{"compound": "vacancy-ordered double perovskite Rb2TeCl6", "system": "-3.6% (001) biaxial strain, out-of-plane dimension fixed", "experimental value": "unstrained Rb2TeCl6 (Fm-3m): highest zone-centre phonon 300 cm⁻¹ (powder, Raman)", "method": "PBE", "remark": "without LO-TO splitting", "top optical phonon [cm⁻¹]": 286}
{"compound": "PbSiCSn", "space_group": "P3m1, No. 156", "system": "pressure: 4 GPa", "method": "rev-vdW-DF2", "lattice constant a [Å]": 3.237, "lattice constant c [Å]": 25.47, "density [g/cm³]": 7.888, "mean distance to the nearest neighbour [Å]": 2.406, "shortest distance from C to its first shell of neighbours [Å]": 1.928, "longest distance from C to its first shell of neighbours [Å]": 2.187}
{"compound": "TiCoCl6", "space_group": "R3, No. 146", "method": "rVV10", "bulk modulus [GPa]": 21}
{"compound": "KBa4Sb3O", "space_group": "I4/mcm", "method": "SevenNet-0 (machine-learned potential)", "volume [Å³ per atom]": 37.3}
{"compound": "Lu2MoN2O2", "space_group": "P-6m2, No. 187", "method": "SCAN", "net moment [μB per atom]": 0.14}
{"compound": "zinc-blende InP", "space_group": "F-43m, No. 216", "system": "-0.75% [110] uniaxial strain", "experimental value": "unstrained InP (zinc blende (B3), F-43m): highest zone-centre phonon 306.9 cm⁻¹ (confocal micro-Raman)", "method": "GFN1-xTB (tight binding)", "remark": "without LO-TO splitting", "top optical phonon [cm⁻¹]": 335}
{"compound": "SnSi3C2Ge2", "space_group": "Cm, No. 8", "method": "PBE", "volume [Å³ per atom]": 16.9}
{"compound": "PbSi3", "space_group": "Fmm2, No. 42", "method": "PBEsol", "volume [Å³ per atom]": 25.5}
{"compound": "CoPtAl2", "space_group": "Fm-3m, No. 225", "system": "constrained to the CoNiAl2 lattice", "method": "r2SCAN", "elastic Debye temperature [K]": 507.2}
{"compound": "Mg6ZnO7", "space_group": "C2/m, No. 12", "system": "biaxial ε∥ = -0.5%, (100) plane", "method": "SevenNet-l3i5 (machine-learned potential)", "volume [Å³ per atom]": 9.6}
{"compound": "Nb2CN", "space_group": "P4/nmm, No. 129", "method": "r2SCAN", "density of states within about 0.2 eV of the Fermi level [states/eV per atom]": 0.414}
{"compound": "CdZn3S2Se2", "space_group": "Cmm2, No. 35", "system": "biaxial ε∥ = +2.4%, (100) plane", "method": "PBE", "volume [Å³ per atom]": 23.9}
{"compound": "LaYNb2O8", "space_group": "P2, No. 3", "system": "+1.5% (100) biaxial strain, out-of-plane dimension fixed", "method": "HSE06@PBE", "calculated band gap [eV]": 5.37}
{"compound": "ZrNi", "space_group": "R-3m, No. 166", "system": "pressure: 7.5 GPa", "method": "PBEsol", "density of states within about 0.2 eV of the Fermi level [states/eV per atom]": 0.781, "mean Fermi velocity [10⁵ m/s]": 4.315, "enthalpy relative to the P4/nmm structure [meV/atom]": 200.0}
{"compound": "CrSe2O6", "space_group": "P2_1/c, No. 14", "method": "PBE", "energy of formation [eV per atom]": -1.12}
{"compound": "Mn2PI", "space_group": "P3m1, No. 156", "method": "PBE", "remark": "not the ground state", "net moment [μB per atom]": 1.91}